Computed values

When Sr3MgFe2O9 (P3m1) is calculated with HSE06, the volume per atom is 11 Å³ per atom. We ran r²SCAN+rVV10 on Ge1 I6 Pb2 (R-3m, no. 166) and found that its volume per atom is 40 Å³ per atom. When Pb6Zn2TeSSe6 (I4mm) is calculated with PBEsol, the volume per atom is 27 Å³ per atom. When In7Pb5 (Pmm2) (+1.5% biaxial strain in the (001) plane) is calculated with r²SCAN+SOC, the volume per atom is 29 Å³ per atom. We ran PBEsol on ZrGe2 (P4/nmm) and found that its volume per atom is 19 Å³ per atom. In the lab, ZrGe2 (Cmcm) shows a volume of 17.78 Å³/atom (diffraction). When B2 Cl3 I3 (P-6, no. 174) (at 1.5 GPa) is calculated with r²SCAN+D3(BJ), the volume per atom is 30 Å³ per atom. When LuY5Bi6 (C2/m) is calculated with PET-OMAD-S (machine-learned potential), the volume per atom is 30 Å³ per atom. When Na2SnCl4I2 (I4/mmm) is calculated with r2SCAN, the volume per atom is 31 Å³ per atom. When RaAgSF (P4/nmm) (+3% uniaxial strain along [001]) is calculated with PBEsol, the volume per atom is 22 Å³ per atom. When TaIrNi2 (P4/mmm) is calculated with BLYP, the volume per atom is 14 Å³ per atom. We ran HSE06+D3 on Cl1 Mn1 O3 (Cmc21, no. 36) (at 6 GPa) and found that its volume per atom is 14 Å³ per atom. When PdAgZnCd (F-43m) is calculated with optB88-vdW, the volume per atom is 17 Å³ per atom.